First-principles data

Sr3NBi (space group No. 194); HSE06; calculated band gap: 0.82 eV; vs experiment: Sr3NBi (Pm-3m): band gap = 0.89 eV (powder, diffuse reflectance)
Ba2Ag2BiSb (space group No. 164), 2 + 2 superlattice; PBE0 (remark: doubtful: the k-mesh, or the interpolation on it, may be too coarse); calculated band gap: 1.13 eV
PdAu (space group No. 227), 2 + 2 superlattice; r²SCAN; calculated band gap: 0.00 eV
ordered Cs0.5Rb0.5BrCl2 (space group No. 166), 1 + 1 superlattice; r²SCAN; volume: 32.1 Å³/atom
Nb3Te (space group No. 223); r²SCAN; density of states within about 0.4 eV of the Fermi level: 0.487 states/eV per atom
Pd3Al (space group No. 221); HSE06; volume: 14.5 Å³/atom
Fe2RuRhPt2 (space group No. 99), 2 + 2 superlattice; PBEsol; net moment: 0.77 μB/atom
HfVTe4 (space group P-3m1), 1 + 1 superlattice; r2SCAN+D3(BJ); density of states within about 0.4 eV of the Fermi level: 0.507 states/eV per atom; spin polarisation near the Fermi level: 55.09 %; elastic constant C11: 53.68 GPa; elastic constant C12: 48.13 GPa; elastic constant C13: 14.42 GPa; elastic constant C33: 32.99 GPa
CaPbCu4O6 (space group No. 25), 1 + 1 superlattice; LDA+U; density of states within about 0.4 eV of the Fermi level: 0.304 states/eV per atom
Sn3Pb3Se2Te4 (space group No. 6); HSEsol; calculated band gap: 0.28 eV
Y3GaN (space group No. 221); r²SCAN; density of states within about 0.4 eV of the Fermi level: 0.365 states/eV per atom
Cr2Ru5Rh5 (space group No. 51), 2 + 2 superlattice; PBEsol; density of states within about 0.4 eV of the Fermi level: 1.117 states/eV per atom
MnFeIr4Co2 (space group No. 47), 1 + 1 superlattice; vdW-DF-C09; density of states within about 0.4 eV of the Fermi level: 1.220 states/eV per atom; spin polarisation near the Fermi level: 21.83 %; largest spin moment on one atom: 2.255 μB
Co6NiPt (space group No. 123), 1 + 1 superlattice; MACE-MPA-0 (machine-learned potential); shear modulus (Hill average): 106.8 GPa; Young's modulus (Hill average): 273.2 GPa; elastic constant C11: 385.8 GPa; elastic constant C12: 82.72 GPa; elastic constant C13: 163.1 GPa; elastic constant C33: 267.1 GPa
BaEuZn4Si3Ge (space group No. 8), 2 + 2 superlattice; r²SCAN; energy of formation: -0.39 eV/atom
Zr2GaC (space group R3m); SG4 (remark: doubtful: it includes the strain energy of another functional's geometry); energy of formation: -0.78 eV/atom